Computed values

Task: estimate the r2SCAN meta-GGA result for YFe3 (space group R-3m) (+2% biaxial strain in the (0001) plane).
Answer: density of electronic states g(E) within roughly 0.4 eV on either side of the Fermi level 0.680 states/eV per atom, spin polarization ratio near the Fermi energy -51.57 % and largest local spin magnetic moment μ_spin 2.601 μB
As measured, unstrained YFe3 (R-3m) has an ordered moment of 1.77 μB (polycrystal, for Fe, 2 K, mean over Fe sites).

Q: What does DFT-LDA give for CoAl2 (space group P4/mmm, tetragonal)?
A: The incompressibility is 141 GPa.

Q: What does SevenNet-l3i5 (machine-learned potential) give for GeC3O8 (space group C2, monoclinic) (remark: without LO-TO splitting)?
A: The maximum zone-center phonon frequency (no LO-TO splitting) is 1178 1/cm.

Q: What does DFT (PBEsol) give for rock-salt silver(I) chloride (biaxial ε_∥ = +0.8%, (111) plane) (remark: doubtful)?
A: The reciprocal of the direction-averaged inverse hole effective mass is 0.624 m₀.